Simulation summary

Ag-Cu compound Ag2Cu3 (R-3m), (10-11) surface plane, 9.4 Å film by hybrid DFT (HSE06) => density of states N(E) averaged over approximately EF ± 0.2 eV 0.249 states/eV per atom
CdZn4Se3Te2 (C2) by DFT (r2SCAN) => calculated band gap Eg 1.27 eV
scrutinyite-type SnO2, substitutional sodium impurity at the tin site (NaSn), 1 in 8 by hybrid DFT (HSE06) (remark: doubtful: the k-mesh, or the interpolation on it, may be too coarse) => calculated E_LUMO − E_HOMO 0.220 eV
Sn4SO2Se3Te2 (Pm) by rev-vdW-DF2 => formation energy from the elements -0.50 eV per atom
InGa3Sb4 (indium gallium antimonide) (Pm-3m) by DFT-PBEsol (remark: doubtful: the cell and its end members may not have kept one structure) => E_mix (ref. InSb and GaSb, both Fm-3m) 24.73 meV atom⁻¹
Sr4SnS5 (strontium tin sulfide) (I4/m) by SCAN => threshold energy for strong absorption (10 per micrometer) 1.799 eV, 193 nm refractive index 1.866, k (193 nm) 1.206
RbSbO2 (C2/c), (001) surface, 4.7 Å film by r2SCAN+D3(BJ)-ATM => E_vac − E_VBM 4.54 eV
Sc-Ni-Sn compound ScNiSn (P-62m) by DFT-PBEsol => formation energy from the elements -0.70 eV per atom
SnSe3 (tin selenide) (P2_1/m), (100) surface plane, 5.6 Å film by PET-MAD-S 1.6 (machine-learned potential) => surface energy γ 0.10 J/m^2
MgCd4S5 (magnesium cadmium sulfide) (I-4m2), (100) surface plane, 4.1 Å film by mBEEF => E_vac − E_VBM 6.47 eV
Y6ZnSe5 (yttrium zinc selenide) (C2/m), neutral native zinc interstitial (Zn_i), 36-atom cell, from the pure elements by DFT-PBEsol => defect formation energy 2.72 eV
Sr2NiCu3Si2 (strontium nickel copper silicide) (P3m1), neutral boron interstitial (B_i), 32-atom cell, from the pure elements by DFT (r2SCAN) => defect formation energy 1.39 eV
tetragonal Ru2Ge3, substitutional titanium impurity at the ruthenium site (TiRu) (site 1 of 3), 1 in 16 by DFT-PBEsol (remark: doubtful) => substitutional energy 1.37 eV
Ag3PSe4 (P-43n), Si substituting for P, 1 in 4 by optB88-vdW (remark: doubtful: it includes the strain energy of another functional's geometry) => substitutional energy -1.22 eV
Rh-Pt compound Rh3Pt (P6_3/mmc) by hybrid DFT (HSE06) => density of states N(E) averaged over approximately EF ± 0.4 eV 1.466 states/eV per atom
ZrTa2Ge6 (zirconium tantalum germanide) (C222) by PET-MAD-S 1.6 (machine-learned potential) => G_VRH 95.44 GPa, modulus of elasticity (Hill average) 229.3 GPa, maximum phonon frequency at Γ (simulation cell) 257.1 cm-1, E_mix (ref. ZrGe2 and TaGe2, both P6222) 0.885 meV atom⁻¹, Poisson's ratio from the Hill-averaged bulk and shear moduli 0.201, polycrystalline longitudinal sound velocity 5.091 km s⁻¹
BaPtGe3 (barium platinum germanide) (Fmm2) by MACE-MPA-0 (machine-learned potential) => volume per atom 22.2 Å³ per atom [measured: BaPtGe3 (I4mm): volume 21.31 Å³/atom (293 K, diffraction)]
Co-Pt compound CoPt3 (Pm-3m), substitutional palladium impurity at the platinum site (PdPt), 1 in 24 by PET-OMat-S (machine-learned potential) => substitutional energy 0.09 eV
Rb2ScInBr6 (rubidium scandium indium bromide) (R-3), neutral rubidium vacancy (VRb), 30-atom cell, from the pure elements by r2SCAN+rVV10 => defect formation energy 4.16 eV
Ga2Al3P3Sb2 (Imm2), neutral gallium-on-phosphorus antisite defect (GaP) (next to 4 Al), 30-atom cell by DFT (r2SCAN) (remark: doubtful) => net magnetic moment of the simulation cell (spin only) 0.333 μ_B, highest spin magnetic moment among all atomic sites 0.062 μ_B
Ba3NiN2O (P4/mmm), neutral barium vacancy (VBa) (6-fold site), 28-atom cell by DFT (r2SCAN) => net magnetic moment of the simulation cell (spin only) 6 μ_B, highest spin magnetic moment among all atomic sites 1.006 μ_B
Zr-Ta-Cr compound Zr3TaCr8 (Cm) by DFT (r2SCAN) => density of states N(E) averaged over approximately EF ± 0.4 eV 0.640 states/eV per atom
UB2O6 (C2), freestanding sheet, 3 layers by mBEEF => E_vac − E_VBM 8.50 eV
Ti4VN4 (titanium vanadium nitride) (I4/m), (001) surface plane, 4.2 Å film by vdW-DF-C09 => calculated band gap Eg 0.00 eV